Calculated properties

[HSE06 hybrid DFT] AgMg2GaS4 (Pmn21): calculated least direct gap = 3.42 eV, calculated band gap with spin-orbit coupling = 3.41 eV, density = 3.30 g/cm³, energy above competing phases = 3 meV/atom
[r2SCAN meta-GGA] Mg3ZnSe4 (P-43m), neutral Se vacancy (V_Se), Se-rich conditions: formation energy = 4.36 eV
[r2SCAN+rVV10] wurtzite AlN (P63mc): flatness of the equilibrium shape = 1, share of the equilibrium shape on its main form of face = 39 %, mean surface energy of the equilibrium shape = 2.97 J/m²
[r2SCAN meta-GGA] W3Si4 (I4/mmm): density = 11.46 g/cm³, energy above competing phases = -3 meV/atom, cohesive energy = 6.35 eV/atom, states at Fermi level = 0.15 per eV per atom
[r2SCAN meta-GGA] La3Cu4Ge4 (Immm): density = 7.18 g/cm³, energy above competing phases = -3 meV/atom, cohesive energy = 4.58 eV/atom, states at Fermi level = 0.38 per eV per atom
[r2SCAN+rVV10] Cu2MoBr6 (11-26) (R-3) (remark: perhaps lowered by a distortion): surface energy = 0.19 J/m²
[r2SCAN meta-GGA] CaPd4Sn2 (P42/mnm), (301) surface: work function = 3.97 eV
[r2SCAN meta-GGA] Ga8Ge (I4/mmm): magnetic moment = 0.00 μB per atom
[G₀W₀@r2SCAN (with r2SCAN's spin-orbit coupling added)] ZnAlAsSe (Pmm2): calculated least direct gap by G0W0 with spin-orbit coupling = 2.21 eV, calculated excess of the least direct gap over the band gap by G0W0 with spin-orbit coupling = 0.00 eV
[r2SCAN+rVV10] SrZrO3 (Pnma): volume = 13.8 Å³ per atom; vs experimental value: volume 13.79 Å³/atom (diffraction)
[r2SCAN meta-GGA] VRuP2 (Pmc21): volume = 13.4 Å³ per atom
[RPBE] Li6Al (0001) (R-3m): adsorption energy of O by RPBE = -2.13 eV, adsorption energy of CO by RPBE = -0.85 eV, adsorption energy of O less that of CO by RPBE = -1.28 eV